| Crystal | Space group | System | Theory | Computed band gap [eV] | observed |
|---|---|---|---|---|---|
| Al6Se7 (aluminum selenide) | No. 11 | cell parameters taken from In6Se7 | DFT (LDA) | 0.3 | - |
| In3GaP4 (indium gallium phosphide) | No. 115 | (001)-plane biaxial strain: -1.6% | PBE+D3 | 0.7 | In0.75Ga0.25P (P63mc): band gap = 1.6 eV (nanostructure, 10 K, photoluminescence assigned to band-to-band emission) |